In the lab, Pb (Fm-3m) shows an electron–phonon coupling constant of 1.55 (inversion of superconducting tunnelling spectra). At the linear response in PBEsol level, face-centered cubic elemental lead (mu star: 0.09) shows an electron-phonon coupling λ of 1.05.